DFT results

[DFT-PBEsol] SrPdAs in Cmcm (remark: doubtful): DOS near E_F (about ±0.4 eV) = 0.607 states/eV per atom
[DFT (r2SCAN)] Cu3AsS4 in P-43m, No. 215, +0.8% isotropic strain within the (001) plane: volumetric mass density = 4.470 g/cm³, nearest-neighbor distance averaged over all atoms = 2.278 Å, shortest S–X distance (X in the first shell) = 2.274 Å, largest S–ligand distance in the first coordination shell = 2.303 Å, out-of-plane strain ε_⊥ for the (001) orientation = -1.005 % [experiment: unstrained Cu3AsS4 (enargite, Pmn21): density = 4.4 g/cm³ (mineral, specific gravity)]
[DFT (LDA)] PbSi3Ge4 in R3m, No. 160: DOS near E_F (about ±0.2 eV) = 0.133 states/eV per atom
[hybrid DFT (HSE06)] PbCd3SeTe3 in Pmm2, No. 25: conduction-band effective mass = 0.27 m0
[MACE-MPA-0 (machine-learned potential)] Nb3Au2 in I4/mmm, -1.2% biaxial strain in the (001) plane: lowest optical phonon frequency at Γ (imaginary shown as negative) = 92.00 cm-1
[DFT (r2SCAN)] NaK4NBr2 in R-3m, No. 166: atomic volume = 31 Å3/atom
[DFT (r2SCAN)] Sn3SiO8 in P3, No. 143: maximum zone-centre vibrational frequency of the computational cell = 1098 cm-1
[DFT (r2SCAN)] Mo2SnN in R3m: E_f = 0.0 eV per atom
[DFT (r2SCAN)] zircon-type scandium orthovanadate in I4_1/amd, No. 141: atomic volume = 12 Å3/atom [experiment: volume = 11.79 Å³/atom (296 K, diffraction)]
[DFT-PBEsol] Ni2STe in P-4m2, No. 115, at the lattice parameters of Cu2STe (remark: without LO-TO splitting): highest optical phonon frequency at Γ = 327 cm-1
[DFT (r2SCAN)] BaNbP2O8 in C2/m, No. 12 (remark: doubtful: a missing or small moment may come from starting with too little spin, or none): DOS near E_F (about ±0.4 eV) = 0.432 states/eV per atom
[hybrid DFT (HSE06)] LiMgPtSb in F-43m, No. 216: theoretical energy gap = 0.0 eV
[OFR2] D019 Fe3Sn in P6_3/mmc, No. 194, under uniaxial strain of +1% in the [1-100] direction: net magnetization = 1.7 μB per atom [experiment: unstrained Fe3Sn (P63/mmc): saturation moment per atom = 1.7 μB (single crystal, 2 K, SQUID magnetometry)]
[DFT-PBEsol] CuPt4 in I4/m, No. 87, -1.6% isotropic strain within the (001) plane: lowest optical phonon frequency at Γ (imaginary shown as negative) = 109.0 cm-1
[r2SCAN+D3(BJ)] TaTiW4Mo2 in P-4m2, No. 115: atomic volume = 16 Å3/atom
[DFT-PBEsol] V2CuC in R-3m, No. 166: E_f = -0.3 eV per atom
[hybrid DFT (HSE06)] MgB2SeS3 in Cm, +2.25% biaxial strain in the (100) plane (remark: without LO-TO splitting): highest optical phonon frequency at Γ = 783 cm-1
[DFT (r2SCAN)] NaGaO2 in I-42d, -3% biaxial strain in the (100) plane: lowest optical phonon frequency at Γ (imaginary shown as negative) = 154.3 cm-1, orientationally averaged electronic relative permittivity ε_r,∞ = 2.967, direction-averaged n(0) = 1.722
[DFT (r2SCAN)] Li2TlPO4 in I-42m, No. 121, under uniaxial strain of -1% in the [100] direction: strain-induced change in total energy = 0.158 meV atom⁻¹, uniaxial stress (tension positive) = -0.395 GPa
[SevenNet-l3i5 (machine-learned potential)] CrAu2 in P6_3/mmc, No. 194 (remark: not the ground state; doubtful: it relaxed to a cell whose proportions differ from the given one's by over 8%): E_f = 0.2 eV per atom
[hybrid DFT (HSE06)] VCr2SiC4 in P3m1, No. 156 (remark: without LO-TO splitting): highest optical phonon frequency at Γ = 786 cm-1
[DFT (r2SCAN)] potassium fluoroselenite in P2_1/m, No. 11, under uniaxial strain of +1.6% in the [100] direction (remark: without LO-TO splitting): highest optical phonon frequency at Γ = 908 cm-1
[hybrid DFT (HSE06)] BeCdHg2Te4 in I-4, No. 82: atomic volume = 31 Å3/atom
[hybrid DFT (HSE06)] LaAg2Si2 in I4/mmm, No. 139: theoretical energy gap = 0.0 eV